compound  space group  method  result  experiment
ZnAl2O4 spinel  Fd-3m  r²SCAN  orientationally averaged coefficient of linear thermal expansion αL at room temperature from fully quasiharmonic r²SCAN calculations 5.8 ppm/K; fraction of the positive contribution to thermal expansion canceled by modes with negative Grüneisen parameters at room temperature (r2SCAN) 0.0 %  linear thermal expansion coefficient 10.7 10⁻⁶/K (polycrystal, 343 to 1873 K, dilatometry)
elpasolite Cs2NaScF6  Fm-3m  r²SCAN, fully quasi-harmonic  orientationally averaged coefficient of linear thermal expansion αL at room temperature from fully quasiharmonic r²SCAN calculations 37.9 ppm/K  -
β-magnesium arsenide  P-3m1  r²SCAN, fully quasi-harmonic  orientationally averaged coefficient of linear thermal expansion αL at room temperature from fully quasiharmonic r²SCAN calculations 19.6 ppm/K  -
Sr4Zn2Sn3N8  P-3m1  r²SCAN+rVV10, fully quasi-harmonic  orientationally averaged coefficient of linear thermal expansion αL at room temperature from fully quasiharmonic r²SCAN calculations 10.3 ppm/K  -
KLu2AuO4  P-3m1  r²SCAN+rVV10, fully quasi-harmonic  orientationally averaged coefficient of linear thermal expansion αL at room temperature from fully quasiharmonic r²SCAN calculations 8.3 ppm/K  -
Li2NdIn  Fm-3m  r²SCAN  orientationally averaged coefficient of linear thermal expansion αL at room temperature from fully quasiharmonic r²SCAN calculations 21.8 ppm/K; fraction of the positive contribution to thermal expansion canceled by modes with negative Grüneisen parameters at room temperature (r2SCAN) 0.0 %  -
ferruccite (sodium tetrafluoroborate)  -  r²SCAN, fully quasi-harmonic  orientationally averaged coefficient of linear thermal expansion αL at room temperature from fully quasiharmonic r²SCAN calculations 84.9 ppm/K  linear thermal expansion coefficient 84.3 10⁻⁶/K (293 to 513 K, synchrotron powder XRD)
CaWO4 (calcium tungstate)  I41/a  r²SCAN, fully quasi-harmonic  orientationally averaged coefficient of linear thermal expansion αL at room temperature from fully quasiharmonic r²SCAN calculations 12.7 ppm/K  linear thermal expansion coefficient 14.1 10⁻⁶/K (scheelite, polycrystal, 298 to 1123 K, dilatometry)